DFT results

We ran PBE+D4 on zincblende BP and found that its me* is 0.30 m_0. In the lab, it shows an electron mass of 0.67 m_e (zincblende, 300 K).

When hieratite (K₂SiF₆) is calculated with DFT (PBE), the me* is 0.57 m_0.

When HfSiC2 (P3m1) is calculated with DFT-LDA, the me* is 0.33 m_0.

We ran DFT (PBEsol) on ZnSiN₂ (P3m1) and found that its me* is 0.24 m_0.

We ran DFT (PBE) on 3C-SiC and found that its me* is 0.29 m_0. Experimentally, it has an electron mass of 0.31 m_e (zincblende).

When NaNbN₂ (R3̄m) is calculated with DFT-LDA, the me* is 0.61 m_0.

When SrPbMo₂O₈ (I4̄) is calculated with DFT (PBEsol), the me* is 1.65 m_0.

When O3-NaScO₂ (R3̄m) (-1% biaxial strain in the (0001) plane) is calculated with PW91, the me* is 1.15 m_0.

We ran DFT (PBEsol) on cubic perovskite KTaO₃ (at 15 GPa) and found that its me* is 0.37 m_0. When KTaO3 (perovskite, Pm-3m) at ambient pressure is measured, the electron mass is 0.69 m_e.

We ran r2SCAN meta-GGA on B1 CsF (-2% biaxial strain in the (001) plane) and found that its me* is 0.58 m_0.

When GaBP₂ (P3m1) (+2.4% biaxial strain in the (0001) plane) is calculated with SCAN, the me* is 0.32 m_0.

We ran WC on InGaAlAs₃ (Imm2) and found that its me* is 0.04 m_0.

When Mg₂SiO₄ (Fd3̄m) is calculated with RPBE, the me* is 0.37 m_0.

We ran SCAN on NaInO₂ (P6₃/mmc) (on the lattice of CuInO2) and found that its me* is 0.28 m_0.

When KMgH₃ (Pm3̄m) (-1.5% uniaxial strain along [111]) is calculated with DFT (PBEsol), the me* is 0.35 m_0.

When MgZnO₂ (P6̄m2) (-3% biaxial strain in the (0001) plane) is calculated with DFT (PBEsol), the me* is 0.25 m_0.

We ran DFT (PBEsol) on Ca₄SeO₃ (Pm3̄m) and found that its me* is 0.47 m_0.

We ran PBEsol+D3(BJ) on zincblende CdSe (F4̄3m) (+0.8% biaxial strain in the (111) plane) and found that its me* is 0.04 m_0. In the lab, CdSe (F-43m) shows an electron mass of 0.119 m_e (film, doped, 10.5 nm, 4.2 K, cyclotron resonance).

When Cu2O (Pn-3m) (at 8 GPa) is calculated with TPSS, the me* is 0.95 m_0. When Cu2O (Pn-3m) at ambient pressure is measured, the electron mass is 0.99 m_e.

We ran DFT-LDA on Rb6TeSe2 (Immm) and found that its me* is 0.29 m_0.

When calcite (CaCO₃) (at 20 GPa) is calculated with DFT (PBEsol) (remark: doubtful), the me* is 1.50 m_0.

When zinc-blende AlP (F-43m) is calculated with DFT (PBEsol), the me* is 0.32 m_0.

We ran DFT (PBEsol) on Cu₃Sc₂GaO₆ (C2/m) (remark: doubtful) and found that its me* is 0.68 m_0.

When Ga2InN3 (I-4m2) is calculated with DFT (PBEsol), the me* is 0.09 m_0.

When NaSbN₂ (R3̄m) is calculated with r2SCAN meta-GGA, the me* is 0.21 m_0.

When rorisite (CaFCl) (-3% biaxial strain in the (001) plane) is calculated with optB88-vdW, the me* is 0.79 m_0.

We ran DFT (PBEsol) on fluorite CdF2 (Fm-3m) (+2.4% biaxial strain in the (001) plane, other dimensions held) and found that its me* is 0.37 m_0. Experiment gives unstrained CdF2 (Fm-3m) an electron mass of 0.4 m_e.

We ran PBE+D3(BJ) on ZnGeN₂ (R3̄m) and found that its me* is 0.41 m_0.

When wurtzite AlN (P63mc) (+2% biaxial strain in the (0001) plane) is calculated with WC, the me* is 0.29 m_0.

When BaCu₂Se₂ (I4/mmm) (-1.5% biaxial strain in the (001) plane, other dimensions held) is calculated with r²SCAN+SOC, the me* is 0.23 m_0.

When K₄BrCl₃ (Pm3̄m) is calculated with DFT (PBEsol), the me* is 0.42 m_0.

When anatase TiO2 (I41/amd) is calculated with GFN1-xTB (tight binding) (remark: doubtful), the me* is 1.04 m_0. As measured, TiO2 (I41/amd) has an electron mass of 1 m_e (anatase, approximate).